DFT results

Compound & Symmetry & Case & observed & Theory & Remark & Result \\
\hline
SiAs & - & neutral Si vacancy (site 3 of 3) in a sheet, 36-atom cell, As-rich & - & WC & doubtful: it includes the strain energy of another functional's geometry & energy of formation 1.92 eV \\
Al2Se2S & P1, no. 1 & - & - & HSE & - & average nearest-neighbor distance around Se (CN = 2) 2.395 Å \\
fcc Ir & Fm-3m & (311) surface, 10.4 Å film & bulk Ir (Fm-3m): band gap 0 eV (a metal, no gap) & r²SCAN & - & calculated E_gap 0.00 eV \\
Heusler Co2MnGa & - & vanadium-on-cobalt substitution, 1 in every 16 substituted & - & MACE-MPA-0 (machine-learned potential) & - & substitutional energy 0.23 eV \\
CaCo2Ga3 & Cmcm, no. 63 & germanium-on-gallium substitution (Ge_Ga) (9-fold site), 1 in every 12 substituted & - & HSE & - & substitutional energy -0.07 eV \\
Ag2CdGeTe4 & I-42m & - & - & HSE & - & calculated largest eigenvalue gap in the neighborhood of the Fermi level 0.572 eV; calculated energy separation between the highest filled and lowest empty states 0.572 eV \\
AuInSn & F-43m & - & - & LDA & - & DOS near E_F (about ±0.2 eV) 0.338 states/eV per atom; ⟨v_F⟩ 10.95 10⁵ m/s; G_H 17.68 GPa; Young's modulus (Voigt–Reuss–Hill average) 49.59 GPa; elastic stiffness c11 110.7 GPa; elastic stiffness c12 72.11 GPa \\
CdI2-type vanadium(II) bromide & - & atomically thin sheet, thickness 1 layer & - & HSE06+D3 & not the ground state & maximum spin magnetic moment on a single atom 2.697 μB \\
Ca2MgRh3 & P63/mmc & (10-10) surface, 9.5 Å film & - & r²SCAN & - & DOS near E_F (about ±0.2 eV) 0.673 states/eV per atom \\
La3Ir3Ga2 & Cmcm & - & - & PET-OMat-S (machine-learned potential) & - & volume per atom 22.6 Å³ per atom \\
Ca2MgAg3Al4 & P-4m2, no. 115 & neutral silver vacancy (V_Ag) (5-fold site), cell size N_atoms = 30 & - & mBEEF & - & DOS near E_F (about ±0.4 eV) 0.501 states/eV per atom \\
Ir3Rh5Sn4 & Pm, no. 6 & - & - & GGA-PBEsol & - & bulk modulus K 221 GPa \\
Pb2CdS2Se (010) surface & P1, no. 1 & slab thickness = 4.2 Å & - & r²SCAN & - & ionization energy 5.29 eV \\
AlGeTe3 & P-31m, no. 162 & - & - & r²SCAN & doubtful: it includes the strain energy of another functional's geometry & ΔE_f -0.30 eV/atom \\
CaAgAsO4 & I-4 & (100) surface, 11.1 Å film & - & vdW-DF2 & - & ionization energy 5.87 eV \\
LuInI6 & C2, no. 5 & atomically thin sheet, thickness 1 layer & - & HSE06+D3 & - & ionization energy 7.12 eV \\
Ge3SeTe2 (11-20) surface & P3m1, no. 156 & slab thickness = 6.1 Å & - & LDA & - & conduction band minimum below the vacuum level 4.58 eV \\
iridium monosilicide (100) surface & P21/c, no. 14 & slab thickness = 16.8 Å & - & optPBE-vdW & - & DOS near E_F (about ±0.2 eV) 0.346 states/eV per atom \\
ordered Mg0.25Zn0.75Te (11-20) surface & P3m1, no. 156 & slab thickness = 6.5 Å & - & GGA-PBEsol & - & conduction band minimum below the vacuum level 3.47 eV \\
K2H6CoP2O8 & C2/m & S substituting for O (2-fold site), 1 in 16 & - & HSE & - & substitutional energy 2.78 eV \\
Cu3Pd5Sn3 & Cm, no. 8 & - & - & PET-OMat-S (machine-learned potential) & - & volume per atom 16.0 Å³ per atom \\
LaY2Ni4Zn2 & C2/m & (010) surface, 8.2 Å film & - & vdW-DF3-opt1 & - & DOS near E_F (about ±0.2 eV) 0.884 states/eV per atom \\
Sc5ZrAu4 & P4/mmm & (110) surface, 4.7 Å film & - & HISS & doubtful: it includes the strain energy of another functional's geometry & γ_surf 1.20 J/m2 \\
YbNi4Cd & F-43m, no. 216 & - & - & mBEEF & 4f moments left out & DOS near E_F (about ±0.4 eV) 0.855 states/eV per atom; spin polarization near E_F -38.76 %; maximum spin magnetic moment on a single atom 0.399 μB \\